DFT results

Task: estimate the EAM (force field) result for MoFe4Au in F-43m (-2% biaxial strain in the (001) plane).
Answer: E_strain 9.937 meV/atom and average in-plane normal stress (+ tensile, − compressive) -6.160 GPa

Task: estimate the HSE06 result for Co3Cu4Fe3 in P3m1.
Answer: formation energy from the elements 0.06 eV/atom

Q: What does evGW0@r²SCAN give for GeH8 in I-4m2 (at 1 GPa)?
A: The calculated VBM–CBM gap is 10.52 eV.

Task: estimate the HSE06 result for Al5As2P2Sb in C2.
Answer: calculated VBM–CBM gap 1.94 eV

Task: estimate the r2SCAN result for Al2LaO6Y in Imm2 (uniaxial strain ∥ [100]: -0.8%).
Answer: lattice parameter a 5.254 Å, lattice parameter b 7.500 Å, lattice parameter c 5.323 Å, calculated density 5.981 g/cm^3, average nearest-neighbor distance ⟨dNN⟩ 1.980 Å and shortest Al–neighbor distance in the first coordination shell 1.886 Å

Task: estimate the vdW-DF-cx result for La3RuSn in Pm-3m (at 1 GPa).
Answer: average DOS within approximately ±0.2 eV of the Fermi level 0.575 states/eV per atom

Task: estimate the r2SCAN result for CoPdPtSi3 in P4mm (at 20 GPa).
Answer: cell volume per atom 11.9 Å³/atom

Task: estimate the HSE06 result for Au3Ta in Pmmn.
Answer: K0 196 GPa

Q: What does HSE06 give for zinc gallate spinel ((001) in-plane biaxial strain of +1.5%, no out-of-plane cell relaxation)?
A: The average electron effective mass is 0.26 m_e.

Q: What does PET-OMat-S (machine-learned potential) give for Cd2Hg3S2Te3 in Imm2 (at 1.5 GPa)?
A: The cell volume per atom is 25.4 Å³/atom.

Q: What does vdW-DF-C09 give for PtCoNi in P3m1?
A: The calculated VBM–CBM gap is 0.00 eV.

Q: What does LDA give for Mg3Hg3Se4Te2 in P3m1?
A: The calculated VBM–CBM gap is 0.00 eV.

Q: What does PBEsol give for CaHLi2P in Cmcm (fixed Li2SrPH cell)?
A: The average electron effective mass is 1.03 m_e.

Task: estimate the r2SCAN result for CsGeH in P21/m.
Answer: average electron effective mass 0.21 m_e

Task: estimate the PBEsol result for Cd2EuP2 in P-3m1.
Answer: calculated density 6.617 g/cm^3, average nearest-neighbor distance ⟨dNN⟩ 2.685 Å, lattice parameter a 4.287 Å, lattice parameter c 6.919 Å and average nearest-neighbor distance at the 6-coordinate Eu site 2.982 Å
When Cd2EuP2 (P-3m1) is measured, a = 4.325, c = 7.177 Å (trigonal CaAl2Si2-type, 298 K, XRD).

Q: What does PET-OMAD-S (machine-learned potential) give for La4P2SSb in P2/m?
A: The Voigt–Reuss–Hill shear modulus is 28.14 GPa, the Hill Young's modulus EH is 74.44 GPa, the polycrystalline Poisson's ratio ν (Hill average) is 0.323, the longitudinal sound velocity vl (polycrystalline) is 4.349 km/s, the polycrystalline transverse sound velocity is 2.225 km/s and the Debye temperature derived from elastic moduli is 243.9 K.